First-principles data

HfNbCSn in P-6m2, on the lattice of VNbCSn / r²SCAN / room-temperature resistivity: 34.2 uOhm cm
Au2In in I4/mmm / r²SCAN / ΔHf: -0.18 eV per atom
Sb3AlNAs3 in Cm, -3% biaxial strain in the (001) plane / GGA-PBEsol / cell parameter a: 14.83 Å / unit cell dimension b: 3.751 Å / lattice constant c: 6.661 Å / crystal density: 5.656 g cm⁻³ / mean distance to the closest neighbouring atom: 2.336 Å / shortest center-to-vertex distance in the Al coordination polyhedron: 1.855 Å
ZnSbSe2S in P-1 / HSE06+D3(BJ) / conduction-band effective mass: 0.15 m₀
NaAgGa2Te4 (sodium silver gallium telluride) in I-4 / HSEsol / lowest zone-centre optic mode frequency (negative when imaginary): 27.02 1/cm
CsAuHgTe2 (cesium gold mercury telluride) in Cmme / HSE / calculated bandgap energy: 1.48 eV
LiIrTe2 (lithium iridium telluride) in P-3m1 / B1WC / mean atomic volume: 21.1 Å³ per atom
rhombohedral BaBiO3 in R-3 / HSE / mean atomic volume: 16.4 Å³ per atom; vs expt.: volume = 16.58 Å³/atom (diffraction)
monoclinic AlNbO4 in C2/m, -1% biaxial strain in the (001) plane / SOGGA / mean atomic volume: 11.5 Å³ per atom
Ba5Mg intermetallic in P4/mmm / PET-OMat-S (machine-learned potential) / lowest zone-centre optic mode frequency (negative when imaginary): 27.99 1/cm
PtAlSi (platinum aluminum silicide) in F-43m / GGA-PBEsol / N(E) within ~0.2 eV of EF: 0.328 states/eV per atom / average band velocity magnitude at EF: 9.283 10⁵ m/s / G_Hill: 39.82 GPa / modulus of elasticity (Hill average): 110.3 GPa / second-order elastic constant C11: 193.4 GPa / second-order elastic constant C12: 142.2 GPa
KH2I in Pmmn / rVV10 / calculated bandgap energy: 4.14 eV
FrAsN2 in Fd-3m / r²SCAN / mean atomic volume: 17.2 Å³ per atom
MgScPt intermetallic in Cmcm / PET-OMat-S (machine-learned potential) (remark: without LO-TO splitting) / maximum zone-center phonon frequency (no LO-TO splitting): 378 1/cm
CoNi2Ag intermetallic in R-3m / LDA / net spin moment: 0.69 μB/atom
WVC2 in Amm2 / HSE / calculated bandgap energy: 0.00 eV